DFT results

compound & symmetry & case & measured & theory & result \\
\hline
hexagonal HfWRuC & #187 & rhenium on the tungsten site, 1/8 substitution & - & r²SCAN & a-axis lattice constant 3.052 Å; lattice parameter c 13.64 Å; ⟨d⟩ from the doped site to its 3 NNs 2.093 Å; relative change in mean atomic volume -0.248 % \\
cation-ordered rock-salt lithium orthoniobate & - & - & a = 8.433 Å (cubic, powder X-ray diffraction) & HSE06 & a-axis lattice constant 8.389 Å \\
MgGa$_{2}$ & - & slab cut parallel to the (0001) plane, thickness: approx. 10 Å & - & PBEsol & a-axis lattice constant 4.298 Å; avg. NN distance r$_{NN}$ 2.720 Å; vertical distance between the top and bottom atoms 9.874 Å \\
rhombohedral MgPb$_{3}$S$_{3}$Se & #160 & arsenic on the selenium site, 1/4 substitution & - & r²SCAN & a-axis lattice constant 4.087 Å; lattice parameter c 41.14 Å; ⟨d⟩ from the doped site to its 6 NNs 2.951 Å; relative change in mean atomic volume -0.866 % \\
triclinic In$_{4}$Al$_{10}$GeSb$_{13}$ & #1 & - & - & r²SCAN & a-axis lattice constant 7.653 Å; b lattice parameter 7.659 Å; lattice parameter c 15.90 Å \\
trigonal Pd$_{2}$InS$_{3}$ & #164 & lead on the indium site, 1/6 substitution & - & r²SCAN & a-axis lattice constant 7.204 Å; lattice parameter c 5.144 Å; ⟨d⟩ from the doped site to its 6 NNs 2.892 Å; relative change in mean atomic volume 1.373 % \\
cubic ZrIrPdAl & #216 & titanium on the zirconium site, 1/8 substitution & - & r²SCAN & a-axis lattice constant 6.351 Å; ⟨d⟩ from the doped site to its 8 NNs 2.651 Å; relative change in mean atomic volume -1.206 % \\
hexagonal NbAuAl & #187 & - & - & r²SCAN & a-axis lattice constant 4.386 Å; lattice parameter c 3.037 Å; calculated density 10.40 g/cm³; avg. NN distance r$_{NN}$ 2.672 Å; closest atom–atom distance 2.532 Å \\
MnNi$_{2}$ & - & slab cut parallel to the (001) plane, ~11 Å thick ({100} of the parent cubic lattice) & - & PBEsol & a-axis lattice constant 3.502 Å; b lattice parameter 3.502 Å; avg. NN distance r$_{NN}$ 2.446 Å; vertical distance between the top and bottom atoms 8.976 Å \\
L12 ScIr$_{3}$ & - & - & - & r²SCAN & a-axis lattice constant 3.927 Å; calculated density 17.05 g/cm³; avg. NN distance r$_{NN}$ 2.777 Å; average distance between Sc and its 12 nearest neighbours 2.777 Å \\
spinel cadmium chromium sulfide & - & - & a = 10.247 Å (cubic spinel, 300 K, X-ray diffraction) & r²SCAN & a-axis lattice constant 10.28 Å \\
trigonal lanthanum yttrium oxide (LaYO$_{3}$) & #156 & - & - & r²SCAN & a-axis lattice constant 3.801 Å; lattice parameter c 5.991 Å \\
cubic Ni$_{3}$Bi$_{2}$Se$_{2}$ & #199 & tellurium on the selenium site, 1/8 substitution & - & r²SCAN & a-axis lattice constant 8.197 Å; ⟨d⟩ from the doped site to its 3 NNs 2.448 Å; relative change in mean atomic volume 1.474 % \\
A15 V$_{3}$Pt & - & antimony on the platinum site, 1/8 substitution & - & r²SCAN & a-axis lattice constant 4.799 Å; ⟨d⟩ from the doped site to its 12 NNs 2.712 Å; relative change in mean atomic volume 0.991 % \\
rhombohedral K$_{2}$TlGaF$_{6}$ & #148 & hydrogen on the fluorine site, 1/18 substitution & - & r²SCAN & a-axis lattice constant 6.327 Å; lattice parameter c 14.58 Å; mean separation between the doped site and its nearest neighbour (NN) 1.606 Å; relative change in mean atomic volume -2.005 % \\
tetragonal Ag$_{6}$SnSb & #123 & lead on the tin site, 1/4 substitution & - & r²SCAN & a-axis lattice constant 4.248 Å; lattice parameter c 8.536 Å; ⟨d⟩ from the doped site to its 12 NNs 3.035 Å; relative change in mean atomic volume 0.743 % \\